Formula; Space group; System; Functional; Remark; Volume [Å^3/atom]; measured
infinite-layer LaNiO2; -; -; optPBE-vdW; doubtful; 13.3; -
Ag3Al5; Cm; -; EAM (force field); -; 16.7; -
C26H8I2F14N2O4; P-1, #2; -; SevenNet-l3i5+D3(BJ) (machine-learned potential); -; 11.9; -
Ca2ZnWO6; I4/m; -; PBEsol; -; 11.7; -
Rh7Ag; Fm-3m; -; PBEsol; -; 13.9; -
Mg3Zn3Se5Te; P3m1, #156; -; PBEsol; -; 25.2; -
Sc2As2Se3Te3; Pm, #6; at 4 GPa; PBEsol; -; 23.1; -
C26H18N4Ni; Cmc21; at 4.5 GPa; r²SCAN+rVV10; -; 7.7; C26H18N4Ni (Cmc21) at ambient pressure: volume 9.38 Å³/atom (150 K, diffraction)
PrCuO3; R-3c; -; PBEsol; -; 11.1; -
RuAgP; F-43m, #216; -; r2SCAN; -; 15.4; -
Cd2HgSSe2; Cmc21; -; PBEsol; -; 27.3; -
Rb2KNF6; Fm-3m, #225; -; PBEsol; -; 15.8; -
InGeSb; R3m, #160; -; r2SCAN; -; 26.4; -
HgSe; R3m; -; PET-MAD-S 1.6 (machine-learned potential); -; 29.8; HgSe (F-43m): volume 28.07 Å³/atom (diffraction)
RbFeGaF6; P312, #149; -; r2SCAN; -; 16.6; -
NaSb3O4Br2; Amm2, #38; -; MACE-MPA-0 (machine-learned potential); -; 18.9; -